Within vdW-DF2, tin dioxide (SnO$_2$) [P6$_2$22] is found to have a computed smallest direct gap of 1.793 eV. In experiments on SnO2 (rutile, P42/mnm), the band gap is 3.7 eV (0 K).
A two-dimensional (2D) nanosheet of iron selenide (FeSe) (uniaxial strain of +2% parallel to the shortest primitive vector) was studied in PBE (remark: doubtful), where its density of states within about 0.2 eV of the Fermi level equals 0.703 states/eV per atom, its energy relative to the unstrained cell equals 1.804 meV/atom and its uniaxial stress, positive in tension equals 0.910 N/m.
HfMoCo2Si2 [Pmc21] (-1.5% biaxial strain in the (001) plane) was studied in PBE, where its longest distance from Si to its first shell of neighbours equals 2.692 Å and its strain normal to the (001) plane equals 1.268 %.
Al$_5$As$_5$GaP [P3m1] was studied in SevenNet-l3i5 (machine-learned potential), where its bulk modulus equals 80 GPa.
Within PBEsol, CsZnAs3O6 [R3] (remark: without LO-TO splitting) is found to have a top optical phonon of 784 cm-1.
Within PBE, Cd$_3$O$_4$Zn [C2/m] is found to have an energy relative to the C2/m order of 0.000 meV/atom.
Mg2TiGeO6 [R3] (-2.4% biaxial strain in the (10-10) plane) was studied in rigid-ion Morse (force field), where its volume equals 10 Å³/atom.
Within PBE, CdS$_5$Zn$_4$ [R3m] is found to have a volume of 21 Å³/atom.
Cd$_5$S$_6$Zn [P3m1] (ε$_{biax}$ = +1% in the (0001) plane) was studied in CHGNet 0.3.0 (machine-learned potential), where its volume equals 25 Å³/atom.
CoFeMn [I4mm] ([100] axis strained uniaxially by +2%) was studied in WC, where its density of states within about 0.2 eV of the Fermi level equals 1.182 states/eV per atom, its mean Fermi velocity equals 2.788 10⁵ m/s, its spin polarisation near the Fermi level equals 31.70 % and its largest spin moment on one atom equals 2.251 μB.
HfTi2MoN4 [P3m1] (at 6 GPa) was studied in PBEsol, where its density of states within about 0.2 eV of the Fermi level equals 0.549 states/eV per atom.
Ge$_2$Si$_2$TaTi$_3$ [Pmmm] was studied in TPSS (remark: doubtful: it includes the strain energy of another functional's geometry), where its energy of formation equals -0.5 eV/atom.
HgSe$_2$Zn [P3m1] (ε$_{biax}$ = +0.5% in the (0001) plane) was studied in PET-OMAD-S (machine-learned potential), where its volume equals 26 Å³/atom.
Within LDA, Co$_5$Ru$_3$ [Pmm2] (ε$_{biax}$ = -3% in the (010) plane) is found to have a lattice constant a of 3.413 Å, a lattice constant b of 5.145 Å, a lattice constant c of 4.833 Å, a density of 11.70 g/cm³, a mean distance to the nearest neighbour of 2.346 Å and a shortest distance from Co to its first shell of neighbours of 2.318 Å.
Cl$_4$CsLu [R$\bar{3}$m] was studied in PBEsol, where its computed smallest direct gap equals 4.875 eV.
indium suboxide (In$_2$O) [Pn$\bar{3}$m] was studied in LDA, where its density of states within about 0.2 eV of the Fermi level equals 0.518 states/eV per atom and its elastic constant C44 equals -12.24 GPa.
Within PBE+D3(BJ), PbSi4C7 [P-6] (at 3 GPa) is found to have a lattice constant a of 5.316 Å, a lattice constant c of 6.197 Å, a density of 4.420 g/cm³, a mean distance to the nearest neighbour of 1.690 Å, a shortest distance from Pb to its first shell of neighbours of 2.176 Å and a longest distance from Pb to its first shell of neighbours of 2.176 Å.
BiO$_6$Pb$_2$Ta [Pmm2] was studied in rev-vdW-DF2, where its mean electron mass equals 0.54 m_e.
Within LDA (VWN), potassium hexachlorostannate (K$_2$SnCl$_6$) [Fm$\bar{3}$m] (at 1 gigapascals) (remark: doubtful) is found to have a hole mass (harmonic mean over directions) of 1.199 m_e.
IrNi$_7$Si$_8$ [Cm] was studied in PBEsol, where its volume equals 12 Å³/atom.
Br$_2$LaP$_2$Ta [R$\bar{3}$m] was studied in r2SCAN, where its computed band gap equals 0.0 eV.
Within PBEsol, As$_4$Cl$_2$CrH$_{12}$I [C2/m] is found to have a computed band gap of 1.3 eV.
Within PBE, CoGeTi [P$\bar{6}$2m] (biaxially strained by +2.4% in the (11$\bar{2}$0) plane, cell otherwise fixed) is found to have a mean distance to the nearest neighbour of 2.499 Å, a shortest distance from Co to its first shell of neighbours of 2.408 Å and a longest distance from Co to its first shell of neighbours of 3.066 Å.
Within PBEsol, niobium phosphide (NbP) [I4$_1$md] ([001] axis strained uniaxially by -1.5%) is found to have a lowest optical phonon at the zone centre (negative if imaginary) of 184.0 cm⁻¹.
WNbCo6 [P-6m2] was studied in PBEsol, where its density of states within about 0.2 eV of the Fermi level equals 0.969 states/eV per atom.
Within PBEsol, FeNi [P2/m] is found to have a volume of 11 Å³/atom. In the lab, FeNi (P4/mmm) shows a volume of 11.49 Å³/atom (diffraction).
t-hafnium oxide (at 8 gigapascals) was studied in GW (G₀W₀@PBE), where its computed smallest direct gap equals 6.363 eV. When HfO2 (monoclinic, P21/c) at ambient pressure is measured, the smallest direct gap is 5.61 eV (powder, 300 K, diffuse reflectance).
AlGa$_5$P$_6$ [P3m1] (+6.75% [0001]/[1$\bar{1}$00] shear strain) was studied in HSE06@PBE, where its computed smallest direct gap equals 2.366 eV.
Al$_2$LaO$_6$Y [Imm2] was studied in PBEsol, where its longest distance from Al to its first shell of neighbours equals 1.923 Å.
Cd$_2$CsKN$_4$Y$_2$ [I$\bar{4}$2m] (ε$_{biax}$ = -1.6% in the (001) plane) was studied in PBEsol, where its lattice constant a equals 5.803 Å, its lattice constant c equals 13.34 Å, its density equals 4.660 g/cm³, its mean distance to the nearest neighbour equals 2.427 Å, its shortest distance from K to its first shell of neighbours equals 3.077 Å and its longest distance from K to its first shell of neighbours equals 3.273 Å.
BaS$_2$Zr [R$\bar{3}$m] ([1$\bar{1}$00] axis strained uniaxially by +0.75%) was studied in SevenNet-l3i5 (machine-learned potential), where its energy relative to the unstrained cell equals 0.193 meV/atom and its uniaxial stress, positive in tension equals 0.353 GPa.
MoReS$_2$Se$_2$ [P3m1] was studied in PBE, where its density of states at the Fermi level equals 0.520 states/eV per atom.